DFT results

## HfO6Sr2Zr [P4/mcc, tetragonal]
PBEsol results
enthalpy of formation: -3.46 eV/atom

## Ge2NiPt3Si2 [Pm, monoclinic], ε_biax = +3% in the (001) plane
PBEsol results
volume per atom: 15.2 A^3/atom

## GeSi2 [P3m1, trigonal], uniaxially strained by +1% along [0001]
PBEsol results
volume per atom: 21.0 A^3/atom

## Mo4STe7 [Cm, monoclinic], ε_biax = +1% in the (001) plane
rev-vdW-DF2 results
cell parameter a: 28.88 Å
b: 3.521 Å
unit-cell edge length c: 6.012 Å
calculated density: 7.279 g cm⁻³
mean nearest-neighbour distance: 2.652 Å
min. Te–1NN distance: 2.716 Å

## BaO6SrTi2 [Fm-3m, cubic], uniaxially strained by +1% along [110]
GLLB-SC results
theoretical energy band gap: 3.75 eV
lab value: Ba0.5Sr0.5TiO3 (alloy, Pm-3m): optical gap 3.2 eV (film, spin-coated at 8000 rpm on Si, annealed at 850 C, Tauc plot from reflectance)

## CrMoN3W [P3m1, trigonal]
MACE-MPA-0 (machine-learned potential) results
enthalpy of formation: -0.36 eV/atom

## AsGePZn [R3m, rhombohedral], ε_biax = +2% in the (0001) plane
PBE results
cell parameter a: 4.071 Å
unit-cell edge length c: 19.16 Å
calculated density: 4.418 g cm⁻³
mean nearest-neighbour distance: 2.423 Å
min. As–1NN distance: 2.419 Å
longest As–neighbour distance in the first coordination sphere: 2.430 Å

## wurtzite AlSb, ε_biax = +1% in the (11-20) plane
PET-OMat-S (machine-learned potential) results
volume per atom: 30.7 A^3/atom
lab value: unstrained AlSb (F-43m): volume 28.86 Å³/atom (diffraction)

## zinc-blende CdTe [F-43m], -2% biaxial strain in the (001) plane
r2SCAN results
strain energy E_s: 3.959 meV/atom
avg. in-plane stress (+ = tension): -0.860 GPa

## GeSi11 [Pmm2], +1% uniaxial strain along [010]
HSE06 results
theoretical E_g^dir: 1.155 eV

## O8Ti3Zr [P1, triclinic]
HSE06 results
theoretical E_g^dir: 4.182 eV

## CdMoO6Te [P-421m, tetragonal], ε_biax = -3% in the (001) plane
HSE06@PBE results
theoretical E_g^dir: 4.534 eV
lab value: unstrained CdMoO6Te (tetragonal, P-421m): band gap 3.59 eV